Computed values

According to DFT (r2SCAN), BaZnOSe in Pm (remark: doubtful: it includes the strain energy of another functional's geometry) has a heat of formation of -1.9 eV per atom. According to rev-vdW-DF2, rhombohedral graphite (C) in R-3m (started as R-3m (form 1)) (remark: doubtful: the gap is so narrow that the bands may be crossed or inverted) has a theoretical smallest valence-to-conduction band gap at the same k-point of 0.019 eV. Experimentally, C (Fd-3m) has a smallest direct gap of 7.3 eV (ultraviolet reflectance with Kramers-Kronig analysis).